Simulation summary

compound	space group	case	theory	remark	result	experimental value
Ba6O8Sn	Fm-3m, No. 225	-	WC	without LO-TO splitting	highest phonon wavenumber at q = 0 (without LO–TO splitting) 448 cm-1	-
Ag2GaZr	Fm-3m, No. 225	-	r2SCAN	without LO-TO splitting	highest phonon wavenumber at q = 0 (without LO–TO splitting) 171 cm-1	-
Ag2HgSnS2Se2	Amm2	-	PBEsol	-	reflectance at 589 nm 27.01 %; refractive index n (λ = 589 nm) 2.782; refractive index n (λ = 193 nm) 1.997; extinction coefficient k at 193 nm 1.821	-
In3La3RhSn2	P-62m, No. 189	-	BLYP	-	DOS within ~0.2 eV of E_F 0.475 states/eV per atom	-
T-yttrium niobate	-	at 4 GPa	HSE06	-	theoretical minimum direct energy gap 5.768 eV	YNbO4 (monoclinic fergusonite, C2/c) at ambient pressure: band gap 4.55 eV (powder, UV-vis diffuse reflectance)
Mn2Ag2AsS6	C2/m	spins alternating (001) planes	HSE06	-	net spin moment 0.00 Bohr magnetons per atom	-
AgAu	P4/nmm, No. 129	-	SCAN+rVV10	doubtful	mean Fermi velocity ⟨v_F⟩ 10.43 10⁵ m/s	-
CdSn5Te6	C2/m, No. 12	-	HSE06	doubtful: it includes the strain energy of another functional's geometry	ΔH_f -0.29 eV/atom	-
Cu2GeS2Se2Zn	Fmm2, No. 42	-	HSE06	doubtful: it includes the strain energy of another functional's geometry	ΔH_f -0.52 eV/atom	-
In3Pd4	R-3, No. 148	+1.5% uniaxial strain along [1-100]	r2SCAN+D3(BJ)-ATM	-	DOS within ~0.4 eV of E_F 0.347 states/eV per atom	-
bismuth trifluoride	Cmcm, No. 63	-	rev-vdW-DF2	-	median of the energy distribution of optical transitions 7.738 eV	-
CaO4Y2	Fd-3m, No. 227	-	CAM-B3LYP	-	isotropic Poisson ratio (VRH) 0.307; longitudinal sound speed in the polycrystalline material 6.770 km s⁻¹; speed of sound (shear waves, polycrystal) 3.573 km s⁻¹; θ_D^el 473.3 K	-